Computed values

Q: What does MACE-MPA-0+D3(BJ) (machine-learned potential) give for LaCuO2 (space group C2/m)?
A: The V/N is 18 A^3/atom.
As measured, LaCuO2 (R-3m) has a volume of 18.10 Å³/atom (diffraction).

Q: What does HISS+SOC give for Mg3Pt2ZnSi2 (space group P3m1)?
A: The V/N is 16 A^3/atom.

Task: estimate the PET-MAD-S 1.6 (machine-learned potential) result for Hg2Ge2P3As (space group C2).
Answer: V/N 23 A^3/atom

Task: estimate the r²SCAN result for TaTiB4 (space group Pmma) (2 + 2 superlattice).
Answer: V/N 9 A^3/atom

Task: estimate the BLYP result for yttrium lutetium vanadium selenide (YLuV2Se8) (space group I-4) (+0.75% biaxial strain in the (001) plane).
Answer: V/N 27 A^3/atom

Task: estimate the r²SCAN-L result for D022 titanium trialuminide.
Answer: V/N 15 A^3/atom

Q: What does PET-OMat-S+D3(BJ) (machine-learned potential) give for alpha-carbon monoxide (space group P2_13) (at 1 GPa)?
A: The V/N is 18 A^3/atom.

Task: estimate the r²SCAN+rVV10 result for yttrium palladium phosphide (YPdP) (space group P6_3/mmc) (+2% biaxial strain in the (0001) plane).
Answer: V/N 19 A^3/atom